{"formula": "2Ha-tantalum diselenide", "measured": "plasma energy 0.746 eV (single crystal, along c, polarised reflectivity)", "xc": "r2SCAN, from the optical spectrum", "plasma energy of the free electrons [eV]": 2.92}
{"formula": "ScZr3S6", "sg": "C2/m, No. 12", "xc": "r2SCAN, from the optical spectrum", "plasma energy of the free electrons [eV]": 3.91}
{"formula": "CsPt2Bi2", "sg": "I4/mmm", "xc": "r2SCAN+rVV10, from the optical spectrum", "plasma energy of the free electrons [eV]": 4.41}
{"formula": "full-Heusler ScPt2Sn", "xc": "r2SCAN, from the optical spectrum", "plasma energy of the free electrons [eV]": 5.91}
{"formula": "Y2C2I", "sg": "C2/m, No. 12", "xc": "r2SCAN+rVV10, from the optical spectrum", "plasma energy of the free electrons [eV]": 3.38}
{"formula": "CaNiGaGe", "sg": "Cmcm", "xc": "r2SCAN, from the optical spectrum", "plasma energy of the free electrons [eV]": 4.97}
{"formula": "Li3Lu2Te4", "sg": "R-3m, No. 166", "xc": "r2SCAN+rVV10, from the optical spectrum", "plasma energy of the free electrons [eV]": 2.87}
{"formula": "LiSr2Mg3", "sg": "P6_3/mmc, No. 194", "case": "wavelength: 300, thickness: 10", "xc": "PBE, from the optical spectrum", "plasma energy of the free electrons [eV]": 3.79}
{"formula": "CaMg7B2", "sg": "P3m1, No. 156", "case": "wavelength: 633, thickness: 10", "xc": "PBEsol, from the optical spectrum", "plasma energy of the free electrons [eV]": 5.02}
{"formula": "PtCu4Al2", "sg": "I4/mmm, No. 139", "xc": "r2SCAN, from the optical spectrum", "plasma energy of the free electrons [eV]": 7.18}
{"formula": "Li3Pd2ZnGe2", "sg": "P-4m2, No. 115", "xc": "r2SCAN, from the optical spectrum", "plasma energy of the free electrons [eV]": 6.74}
{"formula": "Pd5As", "sg": "C2/m, No. 12", "xc": "r2SCAN, from the optical spectrum", "plasma energy of the free electrons [eV]": 3.55}
{"formula": "ScTiNCl2", "sg": "P3m1, No. 156", "xc": "r2SCAN+rVV10, from the optical spectrum", "plasma energy of the free electrons [eV]": 1.64}
{"formula": "CaHf3S6", "sg": "C2/m, No. 12", "case": "wavelength: 633, thickness: 10", "xc": "PBEsol, from the optical spectrum", "plasma energy of the free electrons [eV]": 3.87}
{"formula": "Y2Mg2In", "sg": "I4/mmm, No. 139", "case": "wavelength: 250, thickness: 10", "xc": "r2SCAN, from the optical spectrum", "plasma energy of the free electrons [eV]": 3.37}
{"formula": "CaIn5N2", "sg": "P-3m1, No. 164", "case": "wavelength: 633, thickness: 10", "xc": "r2SCAN+rVV10, from the optical spectrum", "plasma energy of the free electrons [eV]": 4.44}
{"formula": "PdAgCd2", "sg": "Fm-3m, No. 225", "case": "wavelength: 633, thickness: 10", "xc": "PBEsol, from the optical spectrum", "plasma energy of the free electrons [eV]": 8.63}
{"formula": "B2 MgAg", "sg": "Pm-3m, No. 221", "xc": "r2SCAN, from the optical spectrum", "plasma energy of the free electrons [eV]": 8.62}
{"formula": "Pd6SbTe2", "sg": "I4mm, No. 107", "xc": "r2SCAN, from the optical spectrum", "plasma energy of the free electrons [eV]": 4.05}
{"formula": "CaPdSb", "sg": "Pnma", "case": "wavelength: 633, thickness: 10", "xc": "PBE, from the optical spectrum", "plasma energy of the free electrons [eV]": 3.62}
{"formula": "AuCdSb", "sg": "F-43m, No. 216", "xc": "r2SCAN, from the optical spectrum", "plasma energy of the free electrons [eV]": 4.72}
{"formula": "Sr2Pt", "sg": "Fm-3m, No. 225", "case": "wavelength: 633, thickness: 10", "xc": "PBEsol, from the optical spectrum", "plasma energy of the free electrons [eV]": 1.58}
{"formula": "PtZn4Tl6S4", "sg": "P3m1, No. 156", "xc": "r2SCAN, from the optical spectrum", "plasma energy of the free electrons [eV]": 3.41}
{"formula": "SrPtSn", "sg": "Pnma, No. 62", "xc": "r2SCAN, from the optical spectrum", "plasma energy of the free electrons [eV]": 3.47}